Computed values

When Cs₂F₆NaSb (Fm3̄m) is calculated with GGA-PBEsol, the volume is 18.6 Å³/atom.
We ran SG4 on Ba6SnSiO2 (P4/mmm) and found that its volume is 30.4 Å³/atom.
When beryllium mercury zinc selenide (Be₃HgZn₃Se₇) (R3m) is calculated with r²SCAN, the volume is 21.2 Å³/atom.
When C7H4BrNS (P21) is calculated with r2SCAN+D3(BJ)-ATM, the volume is 12.7 Å³/atom.
We ran MS0 on intermetallic Rh₅RuAl₆ (Cmmm) and found that its volume is 13.1 Å³/atom.
When bcc Fe (Im-3m) is calculated with PET-OMat-S (machine-learned potential), the volume is 11.4 Å³/atom. Experimentally, Fe (Im-3m) has a volume of 11.77 Å³/atom (300 K, diffraction).
When intermetallic MoPd₄ (I4/mmm) is calculated with r²SCAN, the volume is 14.9 Å³/atom.
We ran HSE06+D3(BJ) on tantalum selenide (TaSe₅) (Cmcm) and found that its volume is 23.0 Å³/atom.